With r²SCAN, we obtain for rhombohedral AgNi (R$\bar{3}$m, No. 166) (remark: doubtful) an electronic DOS in a window of about ±0.2 eV centered on the Fermi energy of 0.891 states/eV per atom and a spin polarization near the Fermi level of -64.58 %. Calculations on Sr2IrO2S2 (I4/mmm) with GGA-PBE yield an electronic DOS in a window of about ±0.2 eV centered on the Fermi energy of 0.568 states/eV per atom, a spin polarization near the Fermi level of -33.09 % and a largest atomic spin magnetic moment of 0.520 Bohr magnetons. Calculations on hexagonal CoP (P6$_3$/mmc, No. 194) with LDA yield an electronic DOS in a window of about ±0.2 eV centered on the Fermi energy of 0.520 states/eV per atom and a ⟨v$_F$⟩ of 5.359 10⁵ m/s. With GGA-PBE, we obtain for cubic SnGa (Pm$\bar{3}$m, No. 221) an electronic DOS in a window of about ±0.2 eV centered on the Fermi energy of 0.487 states/eV per atom, a ⟨v$_F$⟩ of 13.42 10⁵ m/s and an energy per atom referenced to the Imm2 structure of -8.28 meV per atom. Calculations on rhombohedral GaAlSe$_2$Te (R3m, No. 160) with rev-vdW-DF2 yield an electronic DOS in a window of about ±0.2 eV centered on the Fermi energy of 0.267 states/eV per atom. With LDA, we obtain for gamma-ZrH (under 12 GPa pressure) an electronic DOS in a window of about ±0.2 eV centered on the Fermi energy of 0.499 states/eV per atom and a ⟨v$_F$⟩ of 3.961 10⁵ m/s. With GGA-PBEsol, we obtain for WC-type NbN ((10$\bar{1}$0)-plane biaxial strain: +1.2%) an electronic DOS in a window of about ±0.2 eV centered on the Fermi energy of 0.106 states/eV per atom, an E(ε) − E(0) of 6.639 meV per atom and an average of the two in-plane principal stresses (tension taken as positive) of 8.446 GPa. Calculations on α-SnO (P4/nmm) with LDA yield an electronic DOS in a window of about ±0.2 eV centered on the Fermi energy of 0.049 states/eV per atom. With GGA-PBE, we obtain for rock-salt TiC (Fm-3m) an electronic DOS in a window of about ±0.2 eV centered on the Fermi energy of 0.150 states/eV per atom, a ⟨v$_F$⟩ of 5.697 10⁵ m/s, a G$_{VRH}$ of 178.9 GPa, a VRH Young's modulus of 434.6 GPa, a C$_{11}$ of 514.6 GPa and a C$_{12}$ of 123.5 GPa. In the lab, it shows a shear modulus of 183 GPa (polycrystal, 298 K), a Young's modulus of 450 GPa (fibre), a C11 of 500 GPa and a C12 of 113 GPa. With r²SCAN, we obtain for Ce2Co2AlAs (P4mm) an electronic DOS in a window of about ±0.2 eV centered on the Fermi energy of 1.222 states/eV per atom, a spin polarization near the Fermi level of 59.47 % and a largest atomic spin magnetic moment of 1.097 Bohr magnetons. With rSCAN, we obtain for trigonal ordered Sn$_{0.25}$Si$_{0.25}$Ge$_{0.5}$ (P3m1, No. 156) (+3% [11$\bar{2}$0] uniaxial strain) an electronic DOS in a window of about ±0.2 eV centered on the Fermi energy of 0.035 states/eV per atom. Calculations on cubic SnCu$_2$Ag (F$\bar{4}$3m, No. 216) with LDA yield an electronic DOS in a window of about ±0.2 eV centered on the Fermi energy of 0.205 states/eV per atom and a ⟨v$_F$⟩ of 12.72 10⁵ m/s. Calculations on orthorhombic RhNb (Pmma, No. 51) (+2% [010] uniaxial strain) with GGA-PBE yield an electronic DOS in a window of about ±0.2 eV centered on the Fermi energy of 1.071 states/eV per atom and a ⟨v$_F$⟩ of 3.820 10⁵ m/s. With GGA-PBE, we obtain for rhombohedral RuMnO$_3$ (R3c, No. 161) ((0001)-plane biaxial strain: +2%) an electronic DOS in a window of about ±0.2 eV centered on the Fermi energy of 0.417 states/eV per atom, a spin polarization near the Fermi level of 97.50 %, a largest atomic spin magnetic moment of 3.105 Bohr magnetons, an E(ε) − E(0) of 4.307 meV per atom and an average of the two in-plane principal stresses (tension taken as positive) of 3.278 GPa. Calculations on hexagonal Fe$_3$Ge$_2$ (P$\bar{6}$m2, No. 187) with LDA yield an electronic DOS in a window of about ±0.2 eV centered on the Fermi energy of 0.971 states/eV per atom, a spin polarization near the Fermi level of -33.97 %, a largest atomic spin magnetic moment of 1.768 Bohr magnetons, a G$_{VRH}$ of 81.58 GPa, a VRH Young's modulus of 212.0 GPa and a C$_{11}$ of 291.6 GPa. Calculations on hexagonal WAsI (P$\bar{6}$m2, No. 187) (under 2 GPa pressure) with revPBE yield an electronic DOS in a window of about ±0.2 eV centered on the Fermi energy of 0.717 states/eV per atom. With GGA-PBE, we obtain for orthorhombic PtSi (-1% [010] uniaxial strain) an electronic DOS in a window of about ±0.2 eV centered on the Fermi energy of 0.247 states/eV per atom, an E(ε) − E(0) of 0.843 meV per atom and a uniaxial tensile stress (negative in compression) of -1.602 GPa. Calculations on tetragonal Cr$_2$Y$_2$O$_3$S$_3$ (P$\bar{4}$m2, No. 115) (cell parameters taken from Y$_2$Ti$_2$O$_3$S$_3$) with GGA-PBEsol yield an electronic DOS in a window of about ±0.2 eV centered on the Fermi energy of 0.346 states/eV per atom, a spin polarization near the Fermi level of 91.43 % and a largest atomic spin magnetic moment of 2.655 Bohr magnetons. Calculations on monoclinic Ni$_2$PdPtGe$_4$ (Pm, No. 6) with vdW-DF-C09 yield an electronic DOS in a window of about ±0.2 eV centered on the Fermi energy of 0.307 states/eV per atom. With rev-vdW-DF2, we obtain for monoclinic ordered Ti$_{0.5}$Zr$_{0.5}$Te$_2$ (P2/m, No. 10) (+1.2% [010] uniaxial strain) (remark: doubtful) an electronic DOS in a window of about ±0.2 eV centered on the Fermi energy of 0.384 states/eV per atom. Calculations on CsCl-type CdSr with GGA-PBE yield an electronic DOS in a window of about ±0.2 eV centered on the Fermi energy of 0.744 states/eV per atom, a ⟨v$_F$⟩ of 5.574 10⁵ m/s, a ħω_p (directional average) of 4.813 eV and a direction-averaged ρλ of 14.80 10⁻¹⁶ Ω m². With GGA-PBEsol, we obtain for cubic CoZrF6 (Fm-3m) (remark: doubtful: the run may have ended in a false, metastable or unconverged electronic or spin state) an electronic DOS in a window of about ±0.2 eV centered on the Fermi energy of 0.929 states/eV per atom. With GGA-PBEsol, we obtain for PtNiGe2 (Pmn21) (-1% uniaxial strain along [010]) an electronic DOS in a window of about ±0.2 eV centered on the Fermi energy of 0.326 states/eV per atom, an E(ε) − E(0) of 0.642 meV per atom and a uniaxial tensile stress (negative in compression) of -1.247 GPa. With GGA-PBEsol, we obtain for tetragonal NbBaPO$_2$ (P4/mmm, No. 123) an electronic DOS in a window of about ±0.2 eV centered on the Fermi energy of 0.264 states/eV per atom, a G$_{VRH}$ of 72.49 GPa, a VRH Young's modulus of 184.0 GPa, a C$_{11}$ of 259.2 GPa, a C$_{12}$ of 129.0 GPa and a C$_{13}$ of 46.03 GPa. Calculations on Ti2AuCuSi4 (P-4m2) with GGA-PBEsol yield an electronic DOS in a window of about ±0.2 eV centered on the Fermi energy of 0.460 states/eV per atom. With GGA-PBEsol, we obtain for orthorhombic Ag$_2$PtH$_2$ (Immm, No. 71) (-0.75% [010] uniaxial strain) an electronic DOS in a window of about ±0.2 eV centered on the Fermi energy of 0.158 states/eV per atom, an E(ε) − E(0) of 0.065 meV per atom and a uniaxial tensile stress (negative in compression) of -0.236 GPa. With rVV10, we obtain for trigonal MoVBr$_6$ (P$\bar{3}$1m, No. 162) an electronic DOS in a window of about ±0.2 eV centered on the Fermi energy of 0.559 states/eV per atom, a spin polarization near the Fermi level of 72.57 % and a largest atomic spin magnetic moment of 1.670 Bohr magnetons. Calculations on TiNbO4 (I-4m2) with GGA-PBE yield an electronic DOS in a window of about ±0.2 eV centered on the Fermi energy of 0.584 states/eV per atom, a spin polarization near the Fermi level of 71.87 %, a largest atomic spin magnetic moment of 0.356 Bohr magnetons and an energy per atom referenced to the Pmn21 structure of 9.65 meV per atom. With SCAN, we obtain for B2 AlTi an electronic DOS in a window of about ±0.2 eV centered on the Fermi energy of 0.966 states/eV per atom, a ⟨v$_F$⟩ of 3.114 10⁵ m/s and an energy per atom referenced to the CuPt-type structure of -89.58 meV per atom. With PW91, we obtain for monoclinic Sn$_2$Pd$_2$CuAg$_3$ (Pm, No. 6) an electronic DOS in a window of about ±0.2 eV centered on the Fermi energy of 0.358 states/eV per atom. Calculations on cubic AuBe$_5$ (F$\bar{4}$3m, No. 216) with LDA yield an electronic DOS in a window of about ±0.2 eV centered on the Fermi energy of 0.156 states/eV per atom. With GGA-PBEsol, we obtain for hexagonal AlNbTiC (P$\bar{6}$m2, No. 187) (+1% [0001] uniaxial strain) an electronic DOS in a window of about ±0.2 eV centered on the Fermi energy of 0.342 states/eV per atom, an E(ε) − E(0) of 1.042 meV per atom and a uniaxial tensile stress (negative in compression) of 2.432 GPa.